{"compound": "PbSiN2", "space_group": "P3m1", "system": "ε_biax = -0.5% in the (0001) plane", "method": "PBE+rVV10L", "theoretical smallest direct gap [eV]": 1.203}
{"compound": "SnSi11", "space_group": "Cm", "method": "DFT-r2SCAN", "remark": "doubtful", "electron effective mass m* [m0]": 0.27}
{"compound": "Nb", "space_group": "Im-3m", "method": "DFT (LDA)", "cell volume per atom [Å³/atom]": 17, "observed": "volume 17.98 Å³/atom (diffraction)"}
{"compound": "cubic LuH2", "method": "WC", "average DOS within approximately ±0.2 eV of the Fermi level [states/eV per atom]": 0.193, "Fermi velocity averaged over the Fermi surface [10⁵ m/s]": 7.155}
{"compound": "CoCu5Sn6", "space_group": "P-3m1", "system": "[1-100] axis strained by +2%, remaining dimensions unchanged", "method": "DFT-PBE", "average nearest-neighbor distance [Å]": 2.623, "minimum first-shell coordination distance d_min of Co [Å]": 2.512, "d_max from Co to its first coordination shell [Å]": 2.671}
{"compound": "ordered ZnS0.6Se0.4", "space_group": "R3m", "system": "under 1 GPa pressure", "method": "DFT-PBEsol", "lowest ω_opt(Γ) (< 0 if imaginary) [cm-1]": 39.55, "orientationally averaged electronic relative permittivity ε_r,∞": 6.553}
{"compound": "Pb2HfTiO6", "space_group": "Pmm2", "method": "SevenNet-l3i5 (machine-learned potential)", "lowest ω_opt(Γ) (< 0 if imaginary) [cm-1]": -70.55}
{"compound": "CsAu3O2", "space_group": "P-3m1", "method": "PET-MAD-S 1.6 (machine-learned potential)", "remark": "doubtful: it relaxed to a cell whose proportions differ from the given one's by over 8%", "cell volume per atom [Å³/atom]": 25}
{"compound": "Si2GeC", "space_group": "Cm", "system": "under 8 GPa pressure", "method": "DFT-PBEsol", "average DOS within approximately ±0.2 eV of the Fermi level [states/eV per atom]": 0.163}
{"compound": "CsBr", "space_group": "P63/mmc", "method": "DFT (LDA)", "remark": "doubtful: it includes the strain energy of another functional's geometry", "energy difference ΔE vs. the rock salt (B1) structure [meV atom⁻¹]": 72.66}
{"compound": "SnSe", "system": "nanosheet, biaxially strained in plane by -2%", "method": "DFT-PBEsol", "remark": "doubtful: the k-points may have missed a band edge, or a crossing of bands", "electron affinity χ [eV]": 3.3}
{"compound": "Ga2AlN3", "space_group": "P3m1", "system": "ε_biax = +3% in the (0001) plane", "method": "DFT-r2SCAN", "electron effective mass m* [m0]": 0.20}
{"compound": "Y3Mn8C6", "space_group": "Fmmm", "method": "DFT-PBE", "cell length a [Å]": 5.043, "b [Å]": 9.319, "lattice parameter c [Å]": 16.12}
{"compound": "In3PAs2", "space_group": "P3m1", "method": "GFN1-xTB (tight binding)", "elastic stiffness c44 [GPa]": 13.78, "Poisson's ratio (Hill)": 0.373, "empirical-model Hv [GPa]": 2.407, "polycrystalline longitudinal elastic wave velocity v_l [km/s]": 3.861, "shear sound speed (polycrystalline) [km/s]": 1.737, "Debye characteristic temperature from elastic data [K]": 193.2}
{"compound": "Ta2VC3", "space_group": "Immm", "method": "DFT-PBEsol", "cell volume per atom [Å³/atom]": 10}
{"compound": "MgNb2Se6", "space_group": "P42/mnm", "method": "DFT-PBE", "calculated density [g/cc]": 5.086, "average nearest-neighbor distance [Å]": 2.547, "cell length a [Å]": 6.348, "lattice parameter c [Å]": 11.08, "⟨d_NN⟩ (Se site, 3-fold coordination) [Å]": 2.617}